{"compound": "CuPt-ordered InGaAs2", "method": "PBE+D3(BJ)", "atomic volume [Å³/atom]": 25.8}
{"compound": "cubic SrSnO3", "space_group": "Pm-3m, no. 221", "experiment": "SrSnO3 (Pnma): volume 13.07 Å³/atom (diffraction)", "method": "MACE-MPA-0 (machine-learned potential)", "atomic volume [Å³/atom]": 13.9}